Computed values

formula & symmetry & system & measured & theory & remark & result \\
\hline
TaNb$_{3}$C$_{4}$ & #187 & antimony atom occupying a niobium lattice site (site 2 of 2), 1 in 12 & - & PET-MAD-S 1.6 (machine-learned potential) & - & ΔE$_{sub}$ 5.86 eV \\
CsCaBr$_{3}$ & #194 & (10$\bar{1}$0) slab, 6.7 Å film & - & PBE0@PBE & - & computed electronic band gap 6.63 eV \\
HfO$_{2}$ & #61 & - & a = 5.06, b = 10.017, c = 5.228 Å (diffraction, on the paper's own axes); HfO2 (phase not stated): density 10.01 g/cm³ & r²SCAN & - & a 5.138 Å; b 5.269 Å; length of lattice vector c 10.10 Å; crystal density 10.23 g/cm³; mean nearest-neighbour distance 2.084 Å; separation of the closest pair of atoms 2.043 Å \\
Li$_{2}$GaAlO$_{4}$ & #20 & titanium atom occupying an aluminum lattice site, 25% Ti & - & LAK & - & largest on-site spin moment 0.771 μ_B \\
Ga$_{4}$Al$_{3}$Sb$_{7}$ & #8 & - & - & r²SCAN & - & a 7.534 Å; b 4.349 Å; length of lattice vector c 24.99 Å \\
Pb$_{3}$S$_{2}$Se & #164 & (11$\bar{2}$0) slab, 6.3 Å film & - & LAK & doubtful: it includes the strain energy of another functional's geometry & surface formation energy 0.57 J/m2 \\
HfZr$_{2}$N$_{3}$ & #59 & sodium atom occupying a hafnium lattice site, 1 in 4 & - & GGA-PBE & - & a 3.241 Å; b 4.580 Å; length of lattice vector c 9.714 Å; average bond length at the dopant site (6 nearest neighbors) 2.357 Å; lattice volume change on a per-atom basis 0.304 % \\
Ga$_{4}$Al$_{4}$N$_{4}$As$_{3}$P & #160 & - & - & GGA-PBE & - & formation enthalpy -0.26 eV/atom \\
2H-WS$_{2}$ & - & 2D sheet, 1 layer & WS2 (R3m): electron affinity 3.62 eV (film, 1 layer, inverse photoemission with UPS) & DFT-LDA & - & EA 4.02 eV \\
Zr$_{3}$CN$_{2}$ & #164 & - & - & GGA-PBEsol & - & density of states within about 0.2 eV of the Fermi energy 0.298 states/eV per atom \\
WGeSi & Cmcm & (100) surface, 6.9 Å film & - & GGA-PBEsol & doubtful & density of states within about 0.2 eV of the Fermi energy 0.637 states/eV per atom \\
Sn$_{2}$S$_{3}$Se & #26 & - & - & PBE+D3(BJ) & - & a 3.706 Å; b 6.409 Å; length of lattice vector c 11.80 Å; crystal density 4.891 g/cm³; mean nearest-neighbour distance 2.603 Å; mean layer spacing 5.898 Å \\
TiTaAl$_{2}$ & #12 & lead atom occupying an aluminum lattice site (next to 4 Al, 5 Ta and 3 Ti), 1 in 18 & - & DFT-LDA & - & a 11.77 Å; b 3.966 Å; length of lattice vector c 9.019 Å; average bond length at the dopant site (12 nearest neighbors) 2.885 Å; lattice volume change on a per-atom basis 1.384 % \\
CdGeN$_{2}$ & #156 & (11$\bar{2}$0) slab, 4.9 Å film & - & PW91 & - & ionization potential 5.22 eV \\
WSeS & C2/m & sheet, 2 layers & - & r2SCAN+D3(BJ) & - & energy of cleavage 0.46 J/m2 \\
K$_{2}$HgO$_{2}$ & #139 & (100) slab, 5.8 Å film & - & revPBE+D3(BJ) & doubtful: it includes the strain energy of another functional's geometry & surface formation energy 0.73 J/m2 \\